Compound & Symmetry & Case & observed & Theory & Remark & Result \\
\hline
Sr2Fe4GeP3 & Amm2 & - & - & PET-OMat-S (machine-learned potential) & - & incompressibility 73 GPa \\
scheelite-type LuVO4 & I41/a & - & LuVO4 (I41/amd): volume 12.80 Å³/atom (298 K, diffraction) & MACE-MPA-0 (machine-learned potential) & - & volume 11.7 Å³/atom \\
rhombohedral Be1 Mg3 S2 Se2 & #160 & -1.5% biaxial strain in the (10-10) plane & - & DFT-PBEsol & - & CBM effective mass 0.25 m_0 \\
Pb3ZnSTe3 & R3m & on the lattice of Cd3ZnSTe3 & - & DFT-PBEsol & doubtful: a control may not isolate what it is meant to, or may not be quite as described & CBM effective mass 0.31 m_0 \\
tetragonal Ga1 Li1 Pd1 Pt1 & #99 & - & - & DFT-r2SCAN & - & volume 13.6 Å³/atom \\
Mg2TeSO8 & P-4m2 & - & - & B1WC & - & calculated lowest direct bandgap 4.984 eV \\
LuFeZn4 & F-43m & - & - & DFT-r2SCAN & - & net spin moment 0.19 μB per atom \\
rhombohedral Mg3 O6 Rh1 & #148 & - & - & DFT-r2SCAN & - & ρ 4.261 g/cc; mean nearest-neighbour (NN) spacing 1.948 Å; unit-cell parameter a 8.539 Å; c 10.07 Å; average distance from the Rh site to its 6 nearest neighbors 1.922 Å \\
orthorhombic Hf1 O2 Se2 Zr1 & #25 & - & - & DFT-PBEsol & - & calculated lowest direct bandgap 0.654 eV \\
rhombohedral Ca1 Cl6 Rh1 & #148 & +3.38% shear strain between [0001] and [11-20] & - & DFT-r2SCAN & - & electronic density of states near the Fermi level (within about 0.2 eV) 0.803 states/eV per atom; strain energy per atom 1.693 meV per atom; shear stress 0.676 GPa \\
C6H17PN2O5 & P-1 & - & - & rVV10 & doubtful: the cell isn't fully relaxed & CBM effective mass 0.78 m_0 \\
Os3O6Br5Cl & Fmm2 & +2% uniaxial strain along [100], other dimensions held & - & r2SCAN+D3(BJ) & - & mean nearest-neighbour (NN) spacing 2.110 Å; shortest O–neighbor distance in the first coordination shell 1.872 Å; largest O–ligand distance in the first coordination shell 1.874 Å \\
trigonal Pt2 S2 Se4 Sn1 & #156 & +0.75% uniaxial strain along [0001] & - & HSE06+D3(BJ) & - & calculated band-gap energy 0.00 eV \\
tetragonal Au2 Co1 Ni2 & #107 & - & - & MS-PBEl & - & electronic density of states near the Fermi level (within about 0.2 eV) 0.896 states/eV per atom; DOS spin polarization near EF -63.21 %; largest atomic spin magnetic moment 1.914 μB \\
monoclinic B2 O1 Ti3 & #12 & - & - & MACE-MPA-0 (machine-learned potential) & - & minimum optical phonon frequency ω_min at the Γ point (imaginary modes negative) 184.2 1/cm \\
monoclinic Al3 Te4 & #12 & on the lattice of Sc3Te4 & - & DFT-PBEsol & - & electronic density of states near the Fermi level (within about 0.2 eV) 0.243 states/eV per atom \\
orthorhombic Ni3 P1 Sr4 & #25 & - & - & PBEsol+DMFT & - & largest long-lived d-shell local moment in the paramagnetic state 0.114 μB; largest unscreened (instantaneous) d-shell local moment 0.915 μB; quasiparticle mass renormalization 1.301 \\
orthorhombic Al7 Cu5 & #38 & - & - & DFT-PBEsol & - & volume 13.7 Å³/atom \\
monoclinic B1 In2 N6 Sc3 & #6 & - & - & DFT-r2SCAN & doubtful & reciprocal of the direction-averaged inverse hole effective mass 0.744 m_0 \\
monoclinic Ba2 O6 Y1 Zr1 & #12 & +2.25% biaxial strain in the (010) plane, other dimensions held & - & DFT-r2SCAN & - & mean nearest-neighbour (NN) spacing 2.278 Å; shortest Zr–neighbor distance in the first coordination shell 2.114 Å; largest Zr–ligand distance in the first coordination shell 2.133 Å \\
L12 YTl3 & - & - & - & DFT-HSE06 & - & electronic density of states near the Fermi level (within about 0.4 eV) 0.309 states/eV per atom \\
rhombohedral O1 Pu1 & #166 & +1.6% uniaxial strain along [1-100] & - & DFT-PBEsol & doubtful & electronic density of states near the Fermi level (within about 0.4 eV) 1.700 states/eV per atom \\
Ca2LuPd7P3 & I-4m2 & - & - & DFT-PBEsol & without LO-TO splitting & highest phonon wavenumber at q = 0 (without LO–TO splitting) 383 1/cm \\
trigonal Ag1 Co4 W3 & #156 & - & - & DFT (LDA) & - & net spin moment 0.43 μB per atom \\